First-principles data

formula  space group  system  functional  remark  result  expt.
HfZrSe4  C2/m  sheet, 1 layer  PET-MAD-S 1.6+D3(BJ) (machine-learned potential)  -  cleaving energy 0.34 J/m^2  -
Mg2Ag5  C2/m  (001) surface, 6.6 Å film  DFT (PBE)  -  surface energy γ 0.97 J/m^2  -
orthorhombic ScAl2N3  Immm, orthorhombic  neutral Al vacancy (V_Al), calculated in a cell of 30 atoms  DFT (r2SCAN)  doubtful: the moment doesn't fit the electron count, so bands are partly filled on this k-mesh  calculated maximum bandgap in the neighbourhood of the Fermi energy 1.698 eV; calculated occupied-unoccupied gap 0.000 eV  -
orthorhombic bismuth sulfide  -  2D slab, 2 layers thick  DFT (LDA)  -  IP 5.91 eV  -
tetragonal Pt2ZnAg  P4/mmm, tetragonal  -  WC  -  electronic density of states near the Fermi level (within about 0.4 eV) 0.475 states/eV per atom  -
InScO3  P3m1  -  DFT (r2SCAN)  -  lattice parameter along the a axis 3.383 Å; c 5.963 Å; crystallographic density Dx 5.836 g/cm^3; avg. NN distance rNN 2.120 Å; minimum nearest-neighbour distance 2.001 Å  -
L12 Pd3Au  -  neutral Au vacancy (V_Au), calculated in a cell of 32 atoms  DFT (PBEsol)  doubtful  electronic density of states near the Fermi level (within about 0.4 eV) 1.208 states/eV per atom  -
monoclinic Ti2N2O  Cc, monoclinic  -  DFT (PBEsol)  doubtful  effective mass of electrons 1.40 m_e  -
HfNb5N6  C2/m  -  SevenNet-0 (machine-learned potential)  -  average volume per atom 11.1 Å³/atom  -
monoclinic W2Se3Te  Cm, monoclinic  Cr atom occupying a W lattice site (Cr_W) (site 1 of 3), sublattice concentration 1/8  rVV10  doubtful  lattice parameter along the a axis 6.794 Å; lattice parameter b 27.13 Å; c 3.404 Å; average distance from the dopant site to its 6 nearest neighbors 2.516 Å; relative change in volume per atom -0.693 %  -
GaBSb2  R3m  -  DFT (PBEsol)  -  ΔHf 0.29 eV atom⁻¹  -
HfZr2TiS4O4  C2  -  WC  -  ΔHf -2.29 eV atom⁻¹  -
wurtzite mercury selenide  -  -  DFT (PBEsol)  -  ΔHf -0.19 eV atom⁻¹  HgSe (F-43m): formation enthalpy -59.5 kJ/mol (298 K)
hexagonal Hf3Rh3Si2Ge  P-6, hexagonal  -  MACE-MPA-0 (machine-learned potential)  -  Hill shear modulus 83.02 GPa; VRH Young's modulus 217.3 GPa; maximum phonon frequency at Γ (simulation cell) 335.0 cm-1; Poisson's ratio νH in the Hill approximation 0.309; polycrystalline longitudinal sound velocity 5.195 km s⁻¹; aggregate shear-wave velocity VS 2.732 km s⁻¹  -
rhombohedral K2B2ZrO6  R-3m, rhombohedral  -  DFT (PBE)  -  lattice parameter along the a axis 5.340 Å; c 17.94 Å; crystallographic density Dx 3.228 g/cm^3; avg. NN distance rNN 1.717 Å; mean B–neighbor distance (3 nearest neighbors) 1.388 Å  a = 5.283, c = 17.518 Å (diffraction)
monoclinic TiSnSe4  P2/m, monoclinic  2D slab, 4 layers thick  rVV10  -  electronic density of states near the Fermi level (within about 0.2 eV) 0.340 states/eV per atom  -
orthorhombic Mg4CdO5  Immm, orthorhombic  (010)-oriented surface, t_film = 6.5 Å  PBE+D3  -  electron affinity 2.48 eV  -
GeTe (germanium telluride)  -  (100)-oriented film, thickness ≈ 12 Å, Pb substituted for the outermost Ge  DFT (LDA)  -  avg. NN distance rNN 2.933 Å; distance between the outermost atomic planes 10.51 Å; distance from a substituted site to the nearest host atom in the film 3.123 Å  -
rhombohedral Cd5SSe4  R3m, rhombohedral  -  SevenNet-l3i5 (machine-learned potential)  -  Hill shear modulus 14.33 GPa; VRH Young's modulus 38.98 GPa; elastic stiffness constant C11 69.37 GPa; elastic stiffness constant C12 36.63 GPa; elastic stiffness constant C13 32.85 GPa; elastic stiffness constant C33 73.77 GPa  -
orthorhombic Na2LiN3O6  Imm2, orthorhombic  (010)-oriented surface, t_film = 5.1 Å  DFT (PBEsol)  -  surface energy γ 0.21 J/m^2  -
trigonal Mo4S5Se3  P3m1, trigonal  neutral Se vacancy (V_Se) (site 3 of 3), supercell size: 36 atoms, reference: pure elements  PBE+D3(BJ)  -  E_f 2.74 eV  -
Pt2CoNi5  Immm  -  MACE-MPA-0 (machine-learned potential)  -  bulk modulus 219 GPa  -
cubic SnSi3C4  P-43m, cubic  P atom occupying a Sn lattice site (P_Sn), sublattice concentration 1/4  PET-OMat-S (machine-learned potential)  -  substitution energy E_sub -2.16 eV  -
orthorhombic CuNi3Sn2  Immm, orthorhombic  (001)-oriented surface, t_film = 19.1 Å  DFT (PBE)  -  avg. NN distance rNN 2.543 Å; film thickness (nucleus to nucleus) 16.89 Å; minimum nearest-neighbour distance 2.463 Å  -
monoclinic WMoSi4  C2/m, monoclinic  (100)-oriented surface, t_film = 15.8 Å  DFT (r2SCAN)  -  calculated energy gap 0.00 eV  -
Ta2O5  Cmmm  -  PBE0@PBE  -  calculated energy gap 4.65 eV  Ta2O5 (phase not stated): band gap 4.0 eV (n-type)
trigonal Pt2CuAl6  P-3m1, trigonal  neutral Pt antisite on the Al site (Pt_Al) (next to 6 Al, 3 Cu and 1 Pt), supercell size: 36 atoms, reference: pure elements  optB88-vdW  doubtful: it includes the strain energy of another functional's geometry  E_f 0.06 eV  -
monoclinic CdPbSnS3  Pm, monoclinic  -  DFT (PBE)  -  enthalpy of mixing ΔH_mix from the P21/m end members Pb2SnS3 and Cd2SnS3 19.78 meV per atom  -
BaMnGe  P4/nmm  (100) surface, 9.9 Å film  rev-vdW-DF2  doubtful: this method may have relaxed the cell to another structure than the given one  electronic density of states near the Fermi level (within about 0.2 eV) 0.923 states/eV per atom; DOS spin polarization near EF 20.37 %; maximum spin magnetic moment on a single atom 1.517 μ_B  -
MnFe3N  R-3m  -  rSCAN  -  net magnetic moment μ 2.26 Bohr magnetons per atom  -
CsCl-type MnRh  -  (110)-oriented surface, t_film = 12.7 Å  PW91  -  electronic density of states near the Fermi level (within about 0.2 eV) 0.905 states/eV per atom; DOS spin polarization near EF 53.80 %; maximum spin magnetic moment on a single atom 3.956 μ_B  -
orthorhombic SiO2 (silica)  Pna21, orthorhombic  (010)-oriented surface, t_film = 7.1 Å  DFT (PBEsol)  -  electron affinity 4.62 eV  SiO2 (amorphous): electron affinity 0.9 eV (300 K, approximate)